Task: estimate the PET-MAD-S 1.6 (machine-learned potential) result for tetragonal Na₄BN₂Cl (space group P4/mmm).
Answer: formation energy from the elements -0.86 eV atom⁻¹

Q: What does revTPSS give for rhombohedral Fe₆LiGe₃Si (space group R3m) (-3.6% uniaxial strain along [0001]) (remark: doubtful: it includes the strain energy of another functional's geometry)?
A: The ΔE vs. the undeformed cell is 5.481 meV per atom.

Q: What does PBE+D3 give for hexagonal CsI (space group P6₃/mmc) (at 1 GPa)?
A: The cell volume per atom is 54.8 A^3/atom.
In the lab, CsI (Pm-3m) at ambient pressure shows a volume of 47.62 Å³/atom (diffraction).

Task: estimate the CHGNet 0.3.0 (machine-learned potential) result for Cu (space group Fm-3m).
Answer: bulk modulus 171 GPa
When Cu (Fm-3m) is measured, the bulk modulus is 133 GPa (typical textbook value).

Task: estimate the vdW-DF2 result for orthorhombic Cu₂LiF₅ (space group Cmcm).
Answer: net magnetization 0.00 Bohr magnetons per atom

Q: What does vdW-DF-cx give for Na2KS3 (space group Amm2)?
A: The electron effective mass is 0.49 m_0.

Task: estimate the DFT-r2SCAN result for rhombohedral V₂Ga₃As₃ (space group R32).
Answer: net magnetization 0.40 Bohr magnetons per atom

Q: What does DFT-PBEsol give for trigonal Ga₃Te₂S (space group P3̄m1) (P-3m1 order with 17% unlike pairs)?
A: The average DOS within approximately ±0.4 eV of the Fermi level is 0.373 states/eV per atom and the energy relative to the P3̄m1 ordering with 33% unlike pairs is -7.616 meV per atom.

Task: estimate the RPBE+D3 result for rhombohedral Sn₂ZnCdO₆ (space group R3).
Answer: cell volume per atom 12.7 A^3/atom

Task: estimate the PET-MAD-S 1.6 (machine-learned potential) result for tetragonal NbTiSr₂O₆ (space group P4/mmm).
Answer: cell volume per atom 12.6 A^3/atom

Q: What does DFT (LDA) give for cubic Al₂SbAs (space group F4̄3m)?
A: The electron effective mass is 0.09 m_0.

Q: What does DFT-PBE give for orthorhombic tridymite (SiO₂) (space group C222₁)?
A: The a is 5.047 Å, the lattice constant b is 8.911 Å, the c lattice constant is 8.388 Å, the ρ_calc is 2.116 g/cm³, the mean NN distance is 1.619 Å and the minimum first-shell distance around Si is 1.614 Å.
In the lab, it shows a = 5.034, b = 8.755, c = 8.212 Å (diffraction, on the paper's own axes) and a density of 2.26 g/cm³ (α-tridymite, natural mineral).

Task: estimate the DFT-PBEsol result for tetragonal SnHfSr₂O₆ (space group P4/mbm).
Answer: formation energy from the elements -2.87 eV atom⁻¹

Task: estimate the WC result for orthorhombic SnGe (space group Pmna) (-0.5% biaxial strain in the (001) plane).
Answer: average DOS within approximately ±0.2 eV of the Fermi level 0.097 states/eV per atom, ΔE vs. the undeformed cell 0.337 meV per atom and ⟨σ_∥⟩ (tension positive) -0.403 GPa

Q: What does DFT-PBE give for hexagonal InCuPCl (space group P6̄m2)?
A: The formation energy from the elements is 0.08 eV atom⁻¹.

Task: estimate the rVV10 result for tetragonal Rh₂FeCr (space group I4/mmm) (remark: doubtful).
Answer: average DOS within approximately ±0.4 eV of the Fermi level 1.085 states/eV per atom, spin polarization around the Fermi energy -22.36 % and largest local magnetic moment (spin contribution) 2.382 Bohr magnetons

Task: estimate the PET-OMat-S (machine-learned potential) result for MnCoGe (space group P63/mmc) (-1% biaxial strain in the (0001) plane).
Answer: cell volume per atom 12.2 A^3/atom

Q: What does MACE-MPA-0 (machine-learned potential) give for hexagonal CuLiH₂ (space group P6₃/mmc)?
A: The lowest q = 0 optical phonon frequency ν_opt (minus sign if imaginary) is -500.1 cm^-1.

Q: What does PET-OMAD-S+D3(BJ) (machine-learned potential) give for tetragonal SnPbCs₂Cl₆ (space group P4/m) (-3% uniaxial strain along [110])?
A: The cell volume per atom is 31.8 A^3/atom.

Q: What does DFT-PBEsol give for cubic FeO (space group Fm3̄m) (+1.5% uniaxial strain along [111])?
A: The average DOS within approximately ±0.2 eV of the Fermi level is 0.647 states/eV per atom, the Fermi velocity averaged over the Fermi surface is 3.015 10⁵ m/s, the spin polarization around the Fermi energy is -93.29 %, the largest local magnetic moment (spin contribution) is 3.604 Bohr magnetons, the ΔE vs. the undeformed cell is 0.686 meV per atom and the uniaxial stress σ (positive in tension) is 1.538 GPa.
Experimentally, FeO (Fm-3m) has an ordered moment of 4.03 μB (for Fe, for the composition Fe₀.₉₉O, at 8 K, by neutron diffraction, on a powder).

Task: estimate the PBE0 result for cubic ZrMg₂O₄ (space group Fd3̄m).
Answer: calculated min. direct gap 7.023 eV

Q: What does DFT-PBEsol give for monoclinic SnNb₂Pb₃O₉ (space group Pm)?
A: The cell volume per atom is 15.1 A^3/atom.

Task: estimate the DFT-PBEsol result for monoclinic AlGa₂InSb₄ (space group Cm) (at 1.5 GPa).
Answer: a 14.46 Å, lattice constant b 4.358 Å, c lattice constant 7.538 Å, ρ_calc 5.455 g/cm³, mean NN distance 2.642 Å and minimum first-shell distance around In 2.751 Å

Task: estimate the DFT-PBE result for ZrNbC2 (space group R-3m).
Answer: average DOS within approximately ±0.2 eV of the Fermi level 0.335 states/eV per atom and Fermi velocity averaged over the Fermi surface 6.029 10⁵ m/s

Q: What does SevenNet-0 (machine-learned potential) give for cubic Fe₂Ta (space group Fd3̄m)?
A: The lowest q = 0 optical phonon frequency ν_opt (minus sign if imaginary) is 83.63 cm^-1.

Q: What does DFT (LDA) give for SnGeSi2O8 (space group Pm) (+2% biaxial strain in the (010) plane)?
A: The calculated min. direct gap is 2.357 eV.

Q: What does DFT (LDA) give for a nanosheet of Pb₂SSe?
A: The ionisation energy is 4.52 eV.

Q: What does DFT-r2SCAN give for tetragonal ZnPtSeTe (space group P4/mmm)?
A: The cell volume per atom is 20.3 A^3/atom.

Task: estimate the HSE06@PBE result for AlGa2N3 (space group Cmcm).
Answer: calculated band gap 2.95 eV
Measurements on AlGa2N3 (alloy, P63mc) find a band gap of 4.09 eV (film, photoluminescence peak).

Task: estimate the TASK result for bismoclite (BiOCl) (space group P4/nmm).
Answer: calculated band gap 3.88 eV
Measurements on BiOCl (P4/nmm) find a band gap of 3.29 eV (powder, optical absorption edge).

Q: What does PBE+D3(BJ) give for monoclinic ScSb₃Se₂Te₄ (space group Pm)?
A: The reciprocal of the direction-averaged inverse hole effective mass is 0.143 m_0.

Q: What does DFT-PBEsol give for In4Ga2As3Sb3 (space group C2)?
A: The formation energy from the elements is -0.15 eV atom⁻¹.